Calculated properties

## KSmGeSe4 (space group P21)
r2SCAN results
bulk elastic modulus: 22 GPa

## hexagonal NdFe4Co(10-10) surface (space group P-6m2, No. 187)
r2SCAN results
surface energy σ: 1.76 J/m²

## tetragonal Ag2MgSnTe4(101) surface (space group I-42m, No. 121)
r2SCAN+rVV10 results
surface energy σ: 0.41 J/m²

## cubic Hg3BeSe4(110) surface (space group P-43m, No. 215)
r2SCAN results
surface energy σ: 0.23 J/m²

## monoclinic Pb6Se5(021) surface (space group C2/m, No. 12)
r2SCAN+rVV10 results
surface energy σ: 0.40 J/m²

## CdNpO4 (space group C2/m)
r2SCAN results
mass density: 9.08 g/cm3
decomposition energy (negative if stable): 82 meV per atom
atomization energy per atom: 5.19 eV atom⁻¹

## wurtzite ZnTe (space group P6_3mc, No. 186)
HSE06 results
n-type Fermi surface complexity factor N_v*K* from HSE06: 1
HSE06 electron effective mass along the lightest direction: 0.11 m₀
HSE06 electron effective mass along the heaviest direction: 0.14 m₀
minimum same-k energy spacing from the lowest conduction band to the next near the conduction band minimum in HSE06: 0.06 eV
assured n-type complexity factor calculated with the HSE06 hybrid functional: 1
assured electron density-of-states effective mass (HSE06): 0.12 m₀

## BiSc2O2 (space group I4/mmm)
linear response in PBEsol, with spin-orbit coupling results
electron-phonon coupling strength (SOC included): 0.47

## orthorhombic ScSiH (space group Cmcm, No. 63)
r2SCAN, with independent particles results
film extinction coefficient at 193 nm: 2.38
film refractive index at 193 nm: 1.43

## silinaite (NaLiSi2O5·2H2O)
HSE06 results
computed smallest direct gap: 6.89 eV

## cubic Bi12AlO20 (space group I23, No. 197)
r2SCAN, intrinsic part, bands filled at 300 K results
unconventional spin Hall conductivity (r²SCAN, spin polarisation along the spin flow): 69 ħ/e S/cm
intrinsic spin Hall conductivity calculated with r²SCAN: 79 ħ/e S/cm

## hexagonal Ta3GaC2 (space group P6_3/mmc, No. 194)
r2SCAN results
bulk elastic modulus: 244 GPa

## zinc-blende ZnS (space group F-43m)
r2SCAN+rVV10 results
atomic volume: 19.3 Å3/atom
experiment: volume = 20.51 Å³/atom (diffraction)

## rhombohedral Ca3Bi2Te6 (space group R-3m, No. 166)
HSE06 results
computed smallest direct gap: 1.59 eV
mass density: 5.72 g/cm3
decomposition energy (negative if stable): 16 meV per atom

## CdSb2O6 (space group P-31m)
HSE06 results
computed smallest direct gap: 3.97 eV
computed band gap with SOC: 3.62 eV
mass density: 6.47 g/cm3
decomposition energy (negative if stable): -66 meV per atom
experiment: optical gap = 3.48 eV (at an unstated temperature, from a diffuse-reflectance Tauc plot, on a powder)

## PbGeO3 (space group R-3)
r2SCAN results
mass density: 6.76 g/cm3
decomposition energy (negative if stable): -19 meV per atom
atomization energy per atom: 4.69 eV atom⁻¹
experiment: PbGeO3 (phase not stated): density = 6.54 g/cm³ (single crystal)

## orthorhombic Y2AlTe (space group Cmcm, No. 63)
HSE06 results
formation energy: -1.07 eV atom⁻¹

## orthorhombic Ca2GeO4 (space group Imma, No. 74)
r2SCAN results
atomic volume: 13.3 Å3/atom
experiment: Ca2GeO4 (Pnma): volume = 14.46 Å³/atom (295 K, diffraction)

## hexagonal Ni2Si (space group P-62m, No. 189)
r2SCAN, intrinsic part, bands filled at 300 K results
unconventional spin Hall conductivity (r²SCAN, spin polarisation along the spin flow): 19 ħ/e S/cm
intrinsic spin Hall conductivity calculated with r²SCAN: 118 ħ/e S/cm

## hexagonal Zn(OH)Cl(10-10) surface (space group P6_3mc, No. 186)
r2SCAN+rVV10 results
VBM depth below vacuum: 6.94 eV

## MAX-phase Sc2GaC(20-21) surface
r2SCAN results
surface energy σ: 1.18 J/m²

## monoclinic BaGe2O5 (space group C2/c, No. 15)
DD-r2SCANH with spin-orbit coupling results
computed bandgap energy: 6.90 eV

## tetragonal ordered Ba0.25Sr0.75ZrO3 (space group I4mm, No. 107)
r2SCANh results
total magnetic moment per atom: 0.00 μB per atom

## rhombohedral Hf2NiGa3 (space group R-3m, No. 166)
r2SCAN results
formation energy: -0.53 eV atom⁻¹